With PBEsol, we obtain for CdSnO₃ [R3̄c] (under biaxial strain of -1% in the (0001) plane) a computed smallest direct gap of 0.843 eV. In the lab, unstrained CdSnO3 (Pnma) shows an optical gap of 3.0 eV (at an unstated temperature).

Calculations on HfSnPt₂S₈ [P2/m] (constrained to the TiSnPt₂S₈ lattice) with r²SCAN+rVV10 yield a bulk modulus of 54 GPa.

Calculations on CsNaPdSi₂ [P6̄m2] with SevenNet-0 (machine-learned potential) (remark: without LO-TO splitting) yield a highest zone-center phonon of 637 cm-1.

Calculations on Ti3Ru2Ir [I4/mmm] (-1.2% biaxial strain in the (001) plane) with optPBE-vdW yield a density of states within about 0.4 eV of the Fermi level of 0.884 states/eV per atom.